DFT results

Formula; Symmetry; Method; V/N [A^3/atom]; observed
ZrSiTe4; Cmc21; vdW-DF3-opt2; 28.6; -
ordered In0.2Ga0.8Sb; Imm2; r2SCAN+rVV10; 29.6; -
Rb2AgPS4; P-1; HSE06+D3; 27.0; -
Hf6N5; C2/m; DFT (PBEsol); 12.4; -
Sr4Nb3O10; I4/mmm; r2SCAN+rVV10; 13.6; -
Sr4Se3; R-3m; r2SCAN+rVV10; 34.4; -
B2 ZrIr; -; DFT (r2SCAN); 17.8; volume 18.26 Å³/atom (diffraction)
Ac5Ir2O12; C2/m; DFT (r2SCAN); 16.8; -